At the PBEsol level, FeRh<sub>2</sub>Pt (I-4m2) shows a magnetic moment of 0.85 μB/atom. According to r²SCAN, a (10-10)-oriented film of GdPdAl (approximately 12 Å thick) has a magnetic moment of 2.49 μB/atom. At the HSE06 level, a (110)-oriented film of K<sub>2</sub>NiO<sub>2</sub> (approximately 11 Å thick) shows a magnetic moment of 0.40 μB/atom. According to HSE12s, a (001)-oriented film of CeTeCl (roughly 8 Å in thickness, outermost Te sites occupied by O) has a magnetic moment of 0.33 μB/atom. At the LDA level, a (100) film of Mn3Ga2Al2 (about 8 Å thick (on the ordered crystal's own axes)) shows a magnetic moment of 1.10 μB/atom. According to PBEsol, a (010)-oriented film of Co<sub>5</sub>Pt<sub>6</sub>Cu (film thickness ca. 11 Å, Miller indices {110} in the underlying tetragonal lattice, Fe substitution at the outermost Co positions) has a magnetic moment of 1.17 μB/atom. According to PBEsol, CrMn<sub>2</sub>Co (P4/mmm) (remark: doubtful) has a magnetic moment of 1.20 μB/atom. According to HSE12s, CoAg<sub>2</sub>Cu<sub>3</sub> (10-10) (P-3m1) (film thickness 9.2 Å) (remark: doubtful: the cells may be in different spin or electronic states, so their differences needn't come from the stated change) has a magnetic moment of 0.36 μB/atom. At the PBEsol+SOC level, VCoPtPd (100) (I-4m2) (film thickness 3.7 Å) (remark: doubtful: the run may have ended in a false, metastable or unconverged electronic or spin state) shows a magnetic moment of 0.00 μB/atom. According to optB88-vdW, Fe<sub>4</sub>Co (010) (Fmmm) (film thickness 4.0 Å) has a magnetic moment of 2.42 μB/atom. At the r²SCAN level, the (11-20) surface of Fe3Co5 (P3m1) (3.7 Å film) shows a magnetic moment of 2.34 μB/atom. According to vdW-DF, Fe<sub>5</sub>Co<sub>3</sub>PdNi (110) (P4mm) (film thickness 7.6 Å) has a magnetic moment of 1.99 μB/atom. At the SOGGA11 level, Zr<sub>4</sub>FeRu<sub>3</sub>Co<sub>16</sub> (P-43m) shows a magnetic moment of 1.10 μB/atom. At the HSE06 level, Cs<sub>4</sub>IrO<sub>4</sub> (010) (C2/m) (film thickness 10.0 Å) (remark: doubtful) shows a magnetic moment of 0.11 μB/atom. According to HSE06, UAsS (I4/mmm) has a magnetic moment of 0.89 μB/atom. Measurements on UAsS (P4/nmm) find a saturation moment per atom of 0.39 μB (4.2 K, spontaneous moment from easy-axis magnetisation). At the HISS level, beta-cobalt shows a magnetic moment of 1.76 μB/atom. Measurements on Co (Fm-3m) find a saturation moment per atom of 1.7 μB (fcc, bulk phase value).